* MgCd3Zn3O7 (space group Cm): DFT (PBE) conduction-band effective mass 0.09 m₀
* GdSr2As2P4 (space group P2_1/c, #14): PBE+U a 6.152 Å, unit-cell parameter b 11.87 Å, lattice constant c 7.613 Å, interaxial angle β in the conventional cell 127.8 deg
* R8 Si, (0001) in-plane biaxial strain of -2%: r2SCAN meta-GGA mean atomic volume 18 A^3/atom [experiment: unstrained Si (Fd-3m): volume = 20.02 Å³/atom (diffraction)]
* CrTiCN (space group R3m, #160): DFT (PBE) (remark: not the ground state; doubtful) largest single-site spin moment (m_max) 1.759 Bohr magnetons
* CuPt (space group Amm2, #38): WC density of states within about 0.2 eV of the Fermi energy 0.827 states/eV per atom, ⟨vF⟩ 4.513 10⁵ m/s
* BAlP2 (space group P-4m2, #115): r2SCAN meta-GGA mean atomic volume 16 A^3/atom
* B4 MgO: DFT-LDA average ε∞ 3.042 [experiment: MgO (cubic, Fm-3m): electronic permittivity = 2.964]
* HgZnK2Br6 (space group P4/mmm, #123), under 4.5 GPa pressure: PET-OMAD-S (machine-learned potential) mean atomic volume 27 A^3/atom
* InGaPAs (space group P3m1), +1.2% biaxial strain in the (0001) plane: DFT (PBEsol) softest optical mode frequency at q = 0 (negative if unstable) 50.68 1/cm
* Rb6PAs (space group P-6m2, #187): PET-OMat-S (machine-learned potential) elastic stiffness c44 4.02 GPa
* PbSi3C2Ge2 (space group Pm, #6): vdW-DF-cx (remark: doubtful: it includes the strain energy of another functional's geometry) enthalpy of formation 0.2 eV per atom
* ZnHgS2 (space group R3m, #160), under 2 GPa pressure: HSE06@PBE computed direct gap Eg,dir 1.355 eV